Simulation summary

According to DFT (r2SCAN), Cd substituting for Ti in TiPd2 in I4/mmm (20% Cd) has a lattice constant a of 3.244 Å, a lattice constant c of 8.826 Å, a mean distance from the doped site to its 14 nearest neighbours of 2.940 Å and a change in volume per atom of 1.706 %. At the DFT (PBEsol) level, a Br dopant on a Te site (12-fold site) in keithconnite (Pd₂₀Te₇) (1 in 14) shows a density of states within about 0.4 eV of the Fermi level of 0.462 states/eV per atom. At the hybrid DFT (HSE06) level, a Be dopant on a Te site in hexagonal GaTe in #194 (6.25% Be) shows a calculated widest gap near the Fermi level of 0.750 eV and a calculated gap between filled and empty levels of 0.000 eV. In the lab, GaTe (P63/mmc) shows a smallest direct gap of 1.45 eV (film, optical transmission). At the DFT (r2SCAN) level, a (110)-oriented surface of Ba₃Ga₄Si₂ in #12 (12.1 Å film) shows a mean distance to the nearest neighbour of 2.750 Å, a distance between the film's outermost nuclei of 11.22 Å and a shortest distance between two atoms of 2.324 Å. At the DFT (r2SCAN) level, the (101) surface of RhCo2Ni2Al5 in P4/mmm (11.2 Å film) shows a density of states within about 0.2 eV of the Fermi level of 0.366 states/eV per atom, a spin polarisation near the Fermi level of 8.28 % and a largest spin moment on one atom of 1.803 μB. According to rVV10, Sn substituting for Bi in BiTeO3I in P21/c (1 in 4) has a net spin moment of the cell of 0.993 μB and a largest spin moment on one atom of 0.184 μB. According to hybrid DFT (HSE06), a (101̄0)-oriented surface of CaSnZn in #186 (8.0 Å film) has a work function of 4.03 eV. According to HISS+SOC, the (100) surface of SrZnBiSb in I4/mmm (11.2 Å film) (remark: doubtful: it includes the strain energy of another functional's geometry) has a surface energy of 0.57 J/m².